Experiment gives Ge (Fd-3m) a microindentation hardness of 800 kgf/mm² (single crystal), a longitudinal speed of sound of 5.18 km/s (293 K), a transverse speed of sound of 3.1 km/s (293 K) and a Debye temperature of 374 K (compiled low-temperature limit). Experiment gives Ge (diamond cubic, Fd-3m) a Poisson's ratio of 0.278 (125 to 375 K). DFT (PBE) gives Ge [I4/mmm, tetragonal] (remark: doubtful) an elastic constant C44 of 31.15 GPa, a Poisson's ratio (Hill average) of 0.213, a Vickers hardness (empirical estimate) of 4.825 GPa, a longitudinal speed of sound in a polycrystal of 4.347 km/s, a transverse speed of sound in a polycrystal of 2.625 km/s and an elastic Debye temperature of 291.6 K.
Experimentally, unstrained TiNiO3 (R-3) has a volume of 10.11 Å³/atom (diffraction). PET-OMat-S (machine-learned potential) gives LiNbO3-type TiNiO3 (+2% isotropic strain within the (0001) plane) a volume of 11 Å³ per atom.
When unstrained WO3 (P4/nmm) is measured, the volume is 13.83 Å³/atom (diffraction). r2SCAN meta-GGA predicts that tetragonal WO3 [P4/nmm, tetragonal] (-3% isotropic strain within the (001) plane) has a volume of 14 Å³ per atom.
PW91 predicts that BiK4PCl12 [R-3m, rhombohedral] (remark: doubtful: it includes the strain energy of another functional's geometry) has an energy of formation of -1.4 eV per atom.
DFT (PBEsol) gives Ag2LiCl6 [P321, trigonal] a density of states within about 0.2 eV of the Fermi level of 0.545 states/eV per atom.
PBE+D3(BJ) predicts that ReMoS3Se [Pmm2, orthorhombic] has an energy of formation of -0.6 eV per atom.
DFT-LDA gives MoAsBr [P-6m2, hexagonal] a density of states within about 0.2 eV of the Fermi level of 0.954 states/eV per atom.
WC gives a 2D sheet of ZnCl2 a mean in-plane Young's modulus of the sheet of 37.17 N/m.